CrWN2 (space group R-3m); PET-OMat-S (machine-learned potential) (remark: not the ground state); average volume per atom 9 A^3/atom
tetragonal LaTiO<sub>2</sub>S (space group P4/mmm, no. 123); MACE-MPA-0 (machine-learned potential); ΔE<sub>f</sub> -2.7 eV/atom
hexagonal potassium zinc sulfide (K<sub>6</sub>ZnS<sub>4</sub>) (space group P6<sub>3</sub>mc, no. 186), uniaxial strain ∥ [11-20]: +0.75%; DFT (PBEsol); average volume per atom 28 A^3/atom
Na2Ti4Cr2O13 (space group C2/m); DFT (r2SCAN); max. atomic spin moment m<sub>s</sub> 2.170 μ_B
delafossite AgTaN<sub>2</sub>, +1% (0001) biaxial strain; DFT (PBE); reciprocal of the direction-averaged inverse hole effective mass 0.331 mₑ; ΔE vs. the undeformed cell 3.030 meV/atom; ⟨σ<sub>∥</sub>⟩ (tension positive) 3.663 GPa
rhombohedral W<sub>2</sub>CGe (space group R-3m, no. 166); PET-OMAD-S (machine-learned potential) (remark: doubtful: it relaxed to a cell whose proportions differ from the given one's by over 8%); average volume per atom 13 A^3/atom
monoclinic WGeSi (space group C2/m, no. 12); LAK; density of electronic states g(E) within roughly 0.4 eV on either side of the Fermi level 0.128 states/eV per atom
19H-SiC (space group P3m1), -0.5% biaxial strain in the (10-10) plane; DFT (r2SCAN); average volume per atom 10 A^3/atom [experiment: unstrained SiC (P3m1): volume = 10.34 Å³/atom (diffraction)]
Li2TaPO6 (space group R3); DFT (PBE); elastic stiffness coefficient c<sub>13</sub> 116.7 GPa; elastic stiffness coefficient c<sub>33</sub> 335.5 GPa; elastic stiffness coefficient c<sub>44</sub> 145.3 GPa; VRH Poisson's ratio 0.204; polycrystalline longitudinal elastic wave velocity v<sub>l</sub> 7.663 km s⁻¹; speed of sound (shear waves, polycrystal) 4.675 km s⁻¹
orthorhombic HfSn<sub>2</sub>SiO<sub>8</sub> (space group Cmmm, no. 65), +3% biaxial strain in (001), no Poisson relaxation; DFT (PBEsol); electron effective mass 0.27 mₑ
trigonal gallium aluminum nitride (Ga<sub>2</sub>AlN<sub>3</sub>) (space group P3m1, no. 156), P3m1 atomic arrangement with 17% mixed pairs; hybrid DFT (HSE06); calculated minimum direct band gap 3.703 eV [experiment: Ga2AlN3 (alloy, P63mc): band gap = 4.09 eV (film, photoluminescence peak)]
WMoS2Se2 (space group Pm), -4.5% biaxial strain in the (001) plane; PBE+D3(BJ); longest W–X distance (X = first-shell neighbor) 2.514 Å; lattice strain perpendicular to the (001) planes 2.507 %